Calculated properties

orthorhombic MoCeC<sub>2</sub> (Pnma)
functional: PBE
V/N: 13.5 Å^3/atom

cubic Nb<sub>13</sub>Sb<sub>3</sub> (Fm-3)
functional: PBE
V/N: 18.6 Å^3/atom

orthorhombic ReVSc (Imma)
functional: r²SCAN
V/N: 16.9 Å^3/atom

tetragonal CoIr<sub>2</sub>Ge (I4/mmm)
functional: r²SCAN
V/N: 13.4 Å^3/atom

monoclinic NiKO<sub>2</sub> (C2/c)
functional: r²SCAN+U
V/N: 17.8 Å^3/atom

tetragonal BaCN<sub>2</sub> (I4/mcm)
functional: HSE06
V/N: 16.4 Å^3/atom

Na2LaAuO3 (P4/mmm)
functional: r²SCAN+rVV10
V/N: 15.4 Å^3/atom

tetragonal Sn<sub>2</sub>Pd<sub>2</sub>Ce (P4/nmm)
functional: r²SCAN
V/N: 22.5 Å^3/atom

tetragonal CuNaO (I4/mmm)
functional: r²SCAN
V/N: 14.9 Å^3/atom
lab value: volume 15.27 Å³/atom (diffraction)

orthorhombic SbSeI (Pnma)
functional: r²SCAN+D4
V/N: 32.5 Å^3/atom
lab value: volume 31.15 Å³/atom (diffraction)

monoclinic ScLuBaO<sub>4</sub> (C2/m)
functional: r²SCAN
V/N: 14.3 Å^3/atom

monoclinic LiBrO<sub>4</sub> (P2/c)
functional: rev-vdW-DF2
V/N: 10.6 Å^3/atom

monoclinic Cu<sub>5</sub>LuS<sub>4</sub> (P2/m)
functional: HSE06
V/N: 17.0 Å^3/atom

cubic Mg<sub>4</sub>GdCa<sub>3</sub> (Im-3m)
functional: PBE
V/N: 30.2 Å^3/atom

cubic AuCaLi (F-43m)
functional: r²SCAN
V/N: 25.9 Å^3/atom

rhombohedral Fe<sub>4</sub>AsSe<sub>7</sub> (R3)
functional: r²SCAN
V/N: 16.2 Å^3/atom

Li2TcCl6 (R-3)
functional: r²SCAN+rVV10
V/N: 21.1 Å^3/atom

UO3 (P2/m)
functional: r²SCAN
V/N: 18.6 Å^3/atom
lab value: UO3 (Pm-3m): volume 18.06 Å³/atom (diffraction)

rhombohedral AlFeLa<sub>2</sub>O<sub>6</sub> (R-3)
functional: r²SCAN
V/N: 11.6 Å^3/atom

bilayer nickelate Ni<sub>2</sub>La<sub>3</sub>O<sub>6</sub>
functional: r²SCAN
V/N: 13.8 Å^3/atom
lab value: volume 13.83 Å³/atom (298 K, diffraction)

cubic Ti<sub>3</sub>Zn<sub>2</sub>O<sub>8</sub>
functional: r²SCAN
V/N: 11.3 Å^3/atom

orthorhombic CaCs<sub>2</sub>Te<sub>2</sub> (Cmc2<sub>1</sub>)
functional: PBE
V/N: 50.9 Å^3/atom

hexagonal HgAuCs (P6<sub>3</sub>/mmc)
functional: PBE
V/N: 37.9 Å^3/atom

KLiSi2 (C2/c)
functional: r²SCAN
V/N: 26.0 Å^3/atom

orthorhombic GaNiSc (Pnma)
functional: PBE
V/N: 15.9 Å^3/atom

rhombohedral La<sub>3</sub>SbO<sub>5</sub>H (R3m)
functional: r²SCAN
V/N: 17.8 Å^3/atom

gamma-PbCsI<sub>3</sub>
functional: r²SCAN
V/N: 46.6 Å^3/atom
lab value: volume 44.51 Å³/atom (295 K, diffraction)

trigonal Mg<sub>2</sub>CaSb<sub>2</sub> (P-3m1)
functional: PBE
V/N: 28.8 Å^3/atom
lab value: volume 28.51 Å³/atom (diffraction)

rhombohedral PtLa<sub>2</sub>I<sub>2</sub> (R-3m)
functional: r²SCAN+rVV10
V/N: 35.2 Å^3/atom

tetragonal CeB<sub>4</sub> (P4/mbm), spin polarisation off
functional: r²SCAN
V/N: 10.5 Å^3/atom
lab value: CeB4 (P4/mbm): volume 10.62 Å³/atom (diffraction)

AcSI (P21/c)
functional: r²SCAN
V/N: 35.1 Å^3/atom

orthorhombic GaCu<sub>5</sub>Li<sub>3</sub>Ge<sub>3</sub> (Imm2)
functional: r²SCAN
V/N: 13.0 Å^3/atom